First-principles data

We ran GGA-PBEsol on Ti substituting for Ta in KNaTa2O6 in Amm2 (1 in 6) and found that its theoretical largest spacing between adjacent energy levels near the Fermi level is 2.140 eV and its theoretical ε(lowest unoccupied) − ε(highest occupied) is 0.000 eV.

When ordered CdS0.25Se0.75 in No. 156 is calculated with DD-r2SCANH, the theoretical largest spacing between adjacent energy levels near the Fermi level is 2.015 eV and the theoretical ε(lowest unoccupied) − ε(highest occupied) is 2.015 eV.

We ran r²SCAN on Sb at the As position (SbAs) in RuAsP in No. 10 (sublattice concentration 1/8) and found that its theoretical largest spacing between adjacent energy levels near the Fermi level is 0.210 eV and its theoretical ε(lowest unoccupied) − ε(highest occupied) is 0.210 eV. In the lab, undoped RuAsP (phase not stated) shows an optical gap of 0.8 eV (298 K, approximate, sintered powder, diffuse reflectance).

We ran HSE on the neutral Se vacancy (VSe) (site 3 of 3) in ordered Cd0.6Hg0.4Se in No. 8 (30-atom supercell) and found that its theoretical largest spacing between adjacent energy levels near the Fermi level is 1.466 eV and its theoretical ε(lowest unoccupied) − ε(highest occupied) is 1.466 eV.

We ran GGA-PBEsol on Sb at the Zr position (SbZr) in ZrF4 (zirconium tetrafluoride) in No. 141 (sublattice concentration 1/8) (remark: doubtful) and found that its theoretical largest spacing between adjacent energy levels near the Fermi level is 3.144 eV.

When Na2GeSe3 in No. 14 is calculated with TM, the theoretical largest spacing between adjacent energy levels near the Fermi level is 1.956 eV and the theoretical ε(lowest unoccupied) − ε(highest occupied) is 1.956 eV. In experiments on Na2GeSe3 (P21/c), the band gap is 2.6 eV (absorption edge in optical transmission).

When Cl at the As position (ClAs) in cubic aluminum arsenide (sublattice concentration 1/27) is calculated with GGA-PBEsol, the theoretical largest spacing between adjacent energy levels near the Fermi level is 1.185 eV and the theoretical ε(lowest unoccupied) − ε(highest occupied) is 0.000 eV. Measurements on undoped AlAs (F-43m) find a band gap of 2.16 eV.

When the neutral Se vacancy (VSe) in SrScAgSSe2 in No. 63 (36-atom supercell) is calculated with HSE, the theoretical largest spacing between adjacent energy levels near the Fermi level is 1.216 eV and the theoretical ε(lowest unoccupied) − ε(highest occupied) is 1.216 eV.